Computed values

Compound & Symmetry & Case & Functional & Remark & Volume [Å³ per atom] & observed \\
\hline
trigonal ordered In$_{0.75}$Ga$_{0.25}$N & P3m1 & - & PET-OMat-S (machine-learned potential) & - & 15 & - \\
hexagonal Mn$_2$LuCsO$_6$ & P$\bar{6}$m2 & at 3 GPa & MACE-MPA-0 (machine-learned potential) & - & 12 & - \\
cubic Co$_2$Mn & Fd$\bar{3}$m & - & LDA & - & 11 & - \\
orthorhombic EuAsP$_9$ & Cmc2$_1$ & - & PBE+U & - & 22 & - \\
monoclinic ordered In$_{0.125}$Ga$_{0.75}$Al$_{0.125}$N & Cm & - & GFN1-xTB (tight binding) & - & 13 & - \\
YAgGe & P-62m & -3% uniaxial strain along [11-20] & PBEsol & - & 20 & - \\
trigonal Al$_3$P$_2$As & P3m1 & uniaxially strained by -0.5% along [0001] & PBEsol & - & 21 & - \\
B1 TbAs & - & - & PBEsol & - & 24 & volume 24.69 Å³/atom (diffraction) \\
orthorhombic TiSiO$_4$ & Pnc2 & (001) plane strained biaxially by -1% & rigid-ion Morse (force field) & doubtful: it relaxed to a cell whose proportions differ from the given one's by over 8% & 10 & - \\
cubic Au$_8$Ca$_3$ & Im$\bar{3}$m & - & r2SCAN & - & 22 & - \\
trigonal Mg$_3$Se$_2$Te & P3m1 & - & PBEsol & - & 28 & - \\
tetragonal ordered ZnSe$_{0.8}$Te$_{0.2}$ & I$\bar{4}$m2 & (100) plane strained biaxially by -1% & PBE+D3(BJ) & - & 24 & - \\